Simulation summary

rhombohedral CdPb₄STe₄ (R-3m, #166), pressure: 2 GPa | r2SCAN | lattice constant a: 4.422 Å | lattice constant c: 53.97 Å | density: 8.086 g/cm³ | mean distance to the nearest neighbour: 3.084 Å | shortest distance from S to its first shell of neighbours: 2.992 Å | longest distance from S to its first shell of neighbours: 2.992 Å
Al2Se5 (I4/m) | PBEsol | static dielectric constant: 19.7
orthorhombic ReTi₂V₉ (Cmmm, #65), +2% biaxial strain parallel to (010) | HSE06 | density of states within about 0.4 eV of the Fermi level: 1.029 states/eV per atom | energy relative to the unstrained cell: 6.475 meV/atom | mean in-plane stress, positive in tension: 2.965 GPa
tetragonal BiAgSr (I4₁md, #109) | PBEsol | formation energy: -0.54 eV/atom
tetragonal InSrLa₂ (P4/mmm, #123) | LDA | theoretical band gap: 0.00 eV
monoclinic Pb₂ZrTiO₆ (lead zirconate titanate 50/50) (Cm, #8), -3% biaxial strain parallel to (010) | r2SCAN | volume: 13.3 Å³/atom
Sc3In2Al2N7 (R-3m), +2% biaxial strain in the (0001) plane | HSE06 | theoretical smallest direct gap: 2.427 eV | energy relative to the unstrained cell: 13.60 meV/atom | mean in-plane stress, positive in tension: 9.796 GPa
rhombohedral CdSc₂O₄ (R3m, #160) | PBEsol | lowest optical phonon at the zone centre (negative if imaginary): 60.21 cm⁻¹
Cu2CaCl4 (P-42m) | r2SCAN | mean electron effective mass: 0.39 m_e
La3LuO6 (P3m1), +3.6% uniaxial strain along [0001] | r2SCAN (remark: without LO-TO splitting) | highest zone-center phonon frequency: 534 cm-1
orthorhombic perovskite bismuth indate (Pna2₁, #33), +1.2% biaxial strain parallel to (001) | PBEsol | static dielectric constant: 40.6; vs measured: BiInO3 (Pnma): static permittivity 45 (film, impedance analyser)
tetragonal Al₃Fe₂Ca (P4/mmm, #123), using the CaRu₂Al₃ cell parameters | LDA | net magnetic moment: 0.16 μB/atom